When hexagonal ZrCl3 (space group P6_3/mcm) (+1.5% uniaxial strain along [1-100]) is calculated with PBE+D3(BJ), the lattice parameter along the a axis is 6.396 angstrom, the unit-cell parameter c is 6.005 angstrom, the crystal density is 3.112 g/cm3, the avg. NN distance rNN is 2.544 angstrom, the shortest Zr–X distance (X in the first shell) is 2.543 angstrom and the d_max from Zr to its first coordination shell is 2.546 angstrom. In the lab, unstrained ZrCl3 (hexagonal) shows a density of 3 g/cm³. In the lab, unstrained ZrCl3 (β, P63/mcm) shows a = 6.384, c = 6.134 Å. When orthorhombic Pb2HfTiO6 (space group Amm2) is calculated with DFT (r2SCAN), the V/N is 13.3 Å^3/atom. When In4Ga3P7 (space group R3m) is calculated with PET-OMat-S (machine-learned potential), the V/N is 24.0 Å^3/atom. We ran DFT-PBEsol on CoNiSn2 (space group Pmm2) (+2.4% uniaxial strain along [100]) and found that its DOS within ~0.2 eV of EF is 0.656 states/eV per atom, its mean carrier speed at the Fermi energy is 2.739 10⁵ m/s, its spin polarization near the Fermi level is -53.50 % and its largest local magnetic moment (spin contribution) is 0.413 μ_B. We ran GW (G0W0 from PBE) on trigonal ordered In0.25Ga0.75N (space group P3m1) and found that its computed E_gap is 1.23 eV. As measured, In0.25Ga0.75N (alloy, P63mc) has a band gap of 2.55 eV (film, 105 nm, 295 K, optical transmission). When rhombohedral Sr5Al9 (space group R-3m) is calculated with DFT-PBE, the computed E_gap is 0.00 eV. When tetragonal Ba2MnMoSe6 (space group I4/m) is calculated with PET-OMat-S (machine-learned potential) (remark: not the ground state), the lowest optical-branch frequency at the BZ center (negative for an imaginary mode) is -105.4 1/cm. When Cd2Zn2Se2TeS (space group P3m1) (on the lattice of Hg2Zn2Se2TeS) is calculated with r²SCANh, the computed E_gap is 0.83 eV. When tetragonal Hg6ZnS7 (space group I-4m2) (at 1 GPa) is calculated with PET-MAD-S 1.6 (machine-learned potential), the V/N is 24.7 Å^3/atom. When monoclinic ordered GeS0.4Se0.6 (space group C2/m) is calculated with MACE-MPA-0 (machine-learned potential) (remark: without LO-TO splitting), the highest-frequency Γ mode without LO–TO splitting is 194 1/cm. We ran rSCAN on a sheet of GeSb2Te4 (+1% uniaxial strain in its plane, at right angles to a shortest lattice vector) and found that its strain-induced change in total energy is 0.487 meV atom⁻¹ and its uniaxial stress (tension positive) is 0.813 N/m. When orthorhombic PtPdSi2 (space group Pmn2_1) (+1% uniaxial strain along [100]) is calculated with DFT-PBEsol, the lattice parameter along the a axis is 3.595 angstrom, the b is 5.525 angstrom, the unit-cell parameter c is 5.941 angstrom, the crystal density is 10.07 g/cm3, the avg. NN distance rNN is 2.422 angstrom and the shortest Pt–X distance (X in the first shell) is 2.431 angstrom.